First-principles data

When CdNbOF5·4H2O in P2_1, #4 is calculated with r2SCAN+U+rVV10, the volume is 10.2 Å3/atom.
We ran vdW-DF3-opt2 on Be2MgTe3 in Cmc2_1, #36 and found that its volume is 25.7 Å3/atom.
We ran r2SCAN on HgAu2Pd8 in C2/m, #12 and found that its volume is 15.8 Å3/atom.
We ran r2SCAN on Ta18Zr18C27O in C2/m, #12 (non-spin-polarized) and found that its volume is 13.4 Å3/atom.
When MnFe4In in P-1 is calculated with r2SCAN, the volume is 13.8 Å3/atom.
When Ba3BiNbO8 in R3m (no spin) is calculated with r2SCANh, the volume is 17.9 Å3/atom.
In the lab, Ba0.5Ca0.5CO3 (P321) shows a volume of 13.41 Å³/atom (diffraction). We ran HSE06 on paralstonite Ba0.5Ca0.5CO3 and found that its volume is 13.5 Å3/atom.
When GaHgCuTe3 in Cm, #8 is calculated with r2SCAN+rVV10, the volume is 29.4 Å3/atom.
When Ti3N2 in C2/m is calculated with r2SCAN, the volume is 11.2 Å3/atom.
When Mo2NbTi2 in R-3m, #166 is calculated with r2SCAN, the volume is 16.4 Å3/atom.
We ran HSE06 on AlLa3O6 in Cmc2_1, #36 and found that its volume is 15.5 Å3/atom.
We ran HSE06+D3 on ordered In0.75Al1.25O3 in Ia-3d, #230 and found that its volume is 10.1 Å3/atom.
In experiments on CoF2 (P42/mnm), the volume is 11.68 Å³/atom (diffraction). When CoF2 in P42/mnm is calculated with r2SCAN, the volume is 11.6 Å3/atom.
We ran r2SCAN on Y2MgBe2Si2O10 in P21/c and found that its volume is 10.2 Å3/atom.
When spinel Sc2MgSe4 is calculated with r2SCAN+rVV10, the volume is 24.6 Å3/atom.
We ran r2SCAN on Fe4ScP2 in P4_2/mnm, #136 and found that its volume is 13.1 Å3/atom.
We ran r2SCAN on Sc8Sb4S3 in C2/m and found that its volume is 23.0 Å3/atom.
We ran r2SCAN on SrCu7O12 in Im-3 and found that its volume is 9.6 Å3/atom.
When HfVO4 in P2/c is calculated with r2SCAN+U, the volume is 10.3 Å3/atom.
When IrBiBa2O6 in R-3, #148 is calculated with r2SCAN+rVV10, the volume is 15.1 Å3/atom.
We ran r2SCAN on GaNb6C4 in Cmcm, #63 and found that its volume is 13.0 Å3/atom.
When Zn7Ni5La in Imm2, #44 is calculated with r2SCAN, the volume is 13.9 Å3/atom.
When Pd3Mn2 in C2/m, #12 is calculated with r2SCAN, the volume is 14.9 Å3/atom.
When Ni9Mg5P7 in P-6, #174 is calculated with r2SCAN, the volume is 12.8 Å3/atom.